Sr2YNbO6 (strontium yttrium niobate) (P21/c, #14); r²SCAN+rVV10; volume: 14.0 Å³ per atom; vs measured: volume 14.05 Å³/atom (293 K, diffraction)